Simulation summary

hexagonal sodium niobium oxide NaNbO₂ (#194) / GGA-PBE / volume per atom 11.2 Å^3/atom [experimental value: volume 11.01 Å³/atom (diffraction)]
CdBe3S3Se (P3m1) / r²SCAN / lattice constant a 3.642 angstrom / unit cell dimension c 12.26 angstrom
zinc blende aluminum phosphide(110) (#216), 5.8 Å slab / GGA-PBE / VBM depth below vacuum 5.58 eV
WMoSi4 (C2/m), (100) surface, 11.7 Å film / AM05 (remark: doubtful: it includes the strain energy of another functional's geometry) / γ_surf 2.87 J/m²
monoclinic sodium lithium yttrium selenide NaLiY₂Se₄(010) (#12), 10.1 Å slab / GGA-PBEsol / EA 3.30 eV
AgBiOTe (P4/nmm), (100) surface, 4.1 Å film / GGA-PBE / VBM depth below vacuum 4.31 eV
orthorhombic magnesium zinc oxide MgZnO₂ (#65) / HSE / computed Eg^dir 3.748 eV [experimental value: MgZnO2 (alloy, P63mc): band gap 4.5 eV (film)]
PtNiSi2 (Pmn21), (100) surface, 6.9 Å film / DFT-LDA / E_vac − EF 5.10 eV
trigonal strontium magnesium hydride Sr₂MgH₆(101̄0) (#164), 4.7 Å slab / PBE0@PBE / computed Eg^dir 2.687 eV
orthorhombic tin zinc oxide Sn₃ZnO₄ (#38), atomically thin sheet, 1L nanosheet / PBE+D3(BJ) (remark: doubtful) / EA 2.73 eV
orthorhombic magnesium indium gallium oxide MgInGaO₄ (#74) / r²SCAN / computed band gap Eg 2.68 eV
orthorhombic chromium vanadium phosphide CrVP₂(010) (#44), 6.3 Å slab / GGA-PBE (remark: doubtful) / γ_surf 2.54 J/m²